Calculated properties

Within GW (G₀W₀@HSE06), ordered Cd0.75Zn0.25S0.25Se0.75 [Pm, no. 6] is found to have a computed maximum gap around the Fermi energy of 1.772 eV and a computed E_LUMO − E_HOMO of 1.772 eV.
Se3Ta [P21/m, no. 11] was studied in vdW-DF-C09, where its near-Fermi-level density of states (DOS, window half-width ≈ 0.4 eV) equals 0.198 states/eV per atom.
Cl6Mn2Pb [P-31m, no. 162] was studied in PBEsol (remark: doubtful), where its direction-averaged hole mass mh (harmonic mean) equals 1.213 m₀.
The (100) surface of MgSnSr [Pnma, no. 62] (16.2 Å thick) was studied in r2SCAN, where its ionization potential (IP) equals 4.20 eV.
Within r2SCAN, the (0001) surface of AlCo2Fe2 [R-3m, no. 166] (8.3 Å thick) is found to have a total magnetic moment per atom of 1.66 μB/atom.
Within PBEsol, a substitutional molybdenum impurity at the chromium site (Mo_Cr) in CrO4Sc [Cmcm, no. 63] (1-in-6 replacement) is found to have a ΔE_sub of -0.46 eV.
Bi substituting for Re in a sheet of ReOF2 (1 in 8) was studied in SCAN+rVV10, where its ionization potential (IP) equals 7.14 eV.
The (11-20) surface of Mg2Pd4AuBi [R-3m] (6.8 Å film) was studied in r2SCAN+SOC (remark: doubtful: it includes the strain energy of another functional's geometry), where its surface energy γ equals 0.95 J m⁻².
Within r2SCAN, K4NaLiB2P4 [Cm] is found to have a B0 of 23 GPa.
Within r2SCAN, the (001) surface of VFe2Pd6 [Fmmm] (11.5 Å film) (remark: doubtful) is found to have a total magnetic moment per atom of 0.65 μB/atom.
The (11-20) surface of AuGeLa [P-6m2, no. 187] (6.6 Å thick) was studied in PBEsol, where its near-Fermi-level density of states (DOS, window half-width ≈ 0.2 eV) equals 0.603 states/eV per atom.
beta-Li3O4Ta was studied in LDA, where its computed maximum gap around the Fermi energy equals 4.468 eV and its computed E_LUMO − E_HOMO equals 4.468 eV. In experiments on Li3O4Ta (C2/c), the smallest direct gap is 4.85 eV (diffuse reflectance).